Calculated properties

hexagonal ScY2AlO6 [P-6m2] by PBEsol (remark: doubtful: it includes the strain energy of another functional's geometry) => formation enthalpy -3.46 eV/atom
InGa2AlS6 [Cm] by PBE => ρ 3.769 g/cm^3, ⟨dNN⟩ 2.343 Å, cell length a 16.02 Å, cell length b 3.721 Å, unit cell dimension c 7.154 Å, interaxial angle β in the conventional cell 101.9 deg
1T-TiS2 [P-3m1], -1% biaxial strain in the (0001) plane by LDA (remark: without LO-TO splitting) => ω_max(Γ) 397 cm-1
rhombohedral nickel trialuminide [R-3m], +1.5% biaxial strain parallel to (0001), zero out-of-plane strain by LDA => electronic density of states near the Fermi level (within about 0.2 eV) 0.305 states/eV per atom, ΔE vs. the undeformed cell 4.584 meV atom⁻¹, direction-averaged in-plane stress σip (positive for tension) 3.345 GPa
rhombohedral ordered SnS0.5Se0.5 [R-3m] by PET-OMat-S (machine-learned potential) => cell volume per atom 26.4 Å³/atom
LaMnO3 [Pm-3m], at 2 GPa by PBE => electronic density of states near the Fermi level (within about 0.2 eV) 0.236 states/eV per atom, spin polarization near EF -26.44 %, highest spin magnetic moment among all atomic sites 3.299 μ_B; vs expt.: LaMnO3 (Pnma) at ambient pressure: ordered moment = 3.7 μB (for Mn)
Fe2PCl, sheet, -1% uniaxial strain along the shortest lattice vector by PBE => electronic density of states near the Fermi level (within about 0.2 eV) 0.569 states/eV per atom, spin polarization near EF -4.34 %, highest spin magnetic moment among all atomic sites 2.575 μ_B, ΔE vs. the undeformed cell 0.031 meV atom⁻¹, σ2D (uniaxial, tensile positive) 0.016 N/m
monoclinic VPd3Ni2SiGe2 [Pm], biaxial ε∥ = +2.4%, (001) plane by revTPSS => electronic density of states near the Fermi level (within about 0.2 eV) 0.609 states/eV per atom, spin polarization near EF -13.34 %, highest spin magnetic moment among all atomic sites 1.276 μ_B
orthorhombic PdNi2 [Immm], ferromagnetic by PBEsol (remark: doubtful: it includes the strain energy of another functional's geometry) => formation enthalpy 0.08 eV/atom
monoclinic ordered Sc0.25In0.5Ga0.25N [C2/m] by LDA => calculated minimum direct band gap 1.220 eV
orthorhombic ordered Mo0.75W0.25Si2 [Immm], biaxial ε∥ = +0.5%, (010) plane by r2SCAN => cell volume per atom 13.5 Å³/atom
zinc-blende mercury telluride, +1.6% uniaxial strain parallel to [001] by Stillinger-Weber (force field) (remark: without LO-TO splitting) => ω_max(Γ) 170 cm-1; vs expt.: HgTe (zinc blende, F-43m): highest zone-centre phonon = 116 cm⁻¹ (film, 1.5 K, resonant Raman scattering)